BaO6SrZr2 (Fm-3m, #225) by DFT (PBE) → volume 15 Å^3/atom
B20 CoSi (P213), -2% biaxial strain in the (001) plane by GFN1-xTB (tight binding) → lowest zone-center optical phonon frequency (negative if imaginary) 165.0 cm^-1
Co6Ga6Mg (P6/mmm, #191) by PET-OMat-S (machine-learned potential) (remark: without LO-TO splitting) → highest optical phonon frequency at Γ 315 cm^-1
BiNbTe2 (P-3m1, #164) by optB86b-vdW → density of states within about 0.2 eV of the Fermi energy 0.947 states/eV per atom, average Fermi velocity 3.312 10⁵ m/s
AgAlCu (P3m1, #156) by DFT (PBEsol) → a-axis lattice constant 2.808 Å, cell length c 6.387 Å, mass density 7.554 g/cm^3, mean nearest-neighbor separation 2.598 Å
PtS2 (platinum disulphide) (P-3m1, #164), +1.6% strain applied along the [1-100] axis by r²SCAN+rVV10 (remark: doubtful: it relaxed to a cell whose proportions differ from the given one's by over 8%) → volume 19 Å^3/atom [observed: unstrained PtS2 (P-3m1): volume 18.26 Å³/atom (diffraction)]
FNa2Te2Y (Cmmm, #65) by DFT (PBEsol) → mass density 4.068 g/cm^3, mean nearest-neighbor separation 2.708 Å, a-axis lattice constant 8.279 Å, b-axis length 9.056 Å, cell length c 4.455 Å, average distance from the Te site to its 6 nearest neighbors 3.084 Å
AlGa2InO6 (Cm, #8) by DFT (PBEsol) → K_0 157 GPa